{"compound": "monoclinic Sc₂Mn₂Sn₂C", "space_group": "#12", "method": "r²SCAN", "volume [A^3/atom]": 17.8}
{"compound": "Ga3Al4", "space_group": "Immm", "method": "r²SCAN", "volume [A^3/atom]": 16.4}
{"compound": "monoclinic C₁₄H₁₄BrNO₅", "space_group": "#4", "method": "r2SCAN+rVV10", "volume [A^3/atom]": 9.8}
{"compound": "monoclinic C₂H₅N₄Cl", "space_group": "#4", "method": "r2SCAN+rVV10", "volume [A^3/atom]": 10.8, "experiment": "volume = 11.28 Å³/atom (293 K, diffraction)"}